At the vdW-DF level, B1 yttrium(III) nitride (+1.5% biaxial strain parallel to (001)) (remark: without LO-TO splitting) shows a highest zone-center phonon frequency of 223 cm⁻¹. At the HSE12s level, SrCaSi (space group F$\bar{4}$3m, No. 216) (remark: without LO-TO splitting) shows a highest zone-center phonon frequency of 207 cm⁻¹. According to PBEsol, Sb2GaP3 (space group R3) (remark: without LO-TO splitting) has a highest zone-center phonon frequency of 293 cm⁻¹. According to r2SCAN, ordered In$_{0.75}$Al$_{0.25}$Sb$_{0.5}$As$_{0.5}$ (space group R3m, No. 160) (remark: without LO-TO splitting) has a highest zone-center phonon frequency of 347 cm⁻¹. At the r2SCAN level, Al$_{4}$PNSb$_{2}$ (space group Amm2, No. 38) (remark: without LO-TO splitting) shows a highest zone-center phonon frequency of 538 cm⁻¹. According to r2SCAN, Br6 Ge1 Sc1 Tl1 (space group P312) (remark: without LO-TO splitting) has a highest zone-center phonon frequency of 242 cm⁻¹. At the MACE-MPA-0 (machine-learned potential) level, TaNb$_{2}$ (space group C2/m, No. 12) (uniaxial ε_[100] = +1.5%, ε$_{⊥}$ = 0) (remark: without LO-TO splitting) shows a highest zone-center phonon frequency of 177 cm⁻¹. At the r2SCAN level, delafossite copper indium oxide (applied [0001]–[1$\bar{1}$00] shear of +3.6%) (remark: without LO-TO splitting) shows a highest zone-center phonon frequency of 670 cm⁻¹. In the lab, unstrained CuInO2 (3-layer polytype, R-3m) shows a highest zone-centre phonon of 678 cm⁻¹ (powder, Raman). At the PBEsol level, ordered Mg$_{0.75}$Cd$_{0.25}$Te$_{0.25}$S$_{0.75}$ (space group R3m, No. 160) (remark: without LO-TO splitting) shows a highest zone-center phonon frequency of 319 cm⁻¹. At the r2SCAN level, tantalum monoarsenide (TaAs) (space group I4$_{1}$md, No. 109) (uniaxial strain ε = +0.5% along [001]) (remark: without LO-TO splitting) shows a highest zone-center phonon frequency of 257 cm⁻¹. Experimentally, TaAs (I41md) has a highest zone-centre phonon of 261 cm⁻¹ (at room temperature, by polarised Raman scattering, on a single crystal). According to SevenNet-l3i5 (machine-learned potential), In$_{3}$MgBa$_{2}$ (space group Cm, No. 8) (-0.75% biaxial strain parallel to (001)) (remark: without LO-TO splitting) has a highest zone-center phonon frequency of 188 cm⁻¹. At the PET-OMat-S (machine-learned potential) level, ZrNbGe2Sb2 (space group P4mm) (remark: without LO-TO splitting) shows a highest zone-center phonon frequency of 229 cm⁻¹. According to r2SCAN, PtPb$_{4}$S$_{4}$Se (space group R$\bar{3}$m, No. 166) (remark: without LO-TO splitting) has a highest zone-center phonon frequency of 248 cm⁻¹. According to r2SCAN, WMoPt2 (space group Pmmm) (remark: without LO-TO splitting) has a highest zone-center phonon frequency of 201 cm⁻¹. According to PBEsol, ZrSi$_{2}$C$_{3}$ (space group Imm2, No. 44) (uniaxial ε_[010] = +3%, ε$_{⊥}$ = 0) (remark: without LO-TO splitting) has a highest zone-center phonon frequency of 761 cm⁻¹. According to r2SCAN, Cu3Au-type Pt$_{3}$Zn (in the MnPt$_{3}$ lattice) (remark: without LO-TO splitting) has a highest zone-center phonon frequency of 188 cm⁻¹.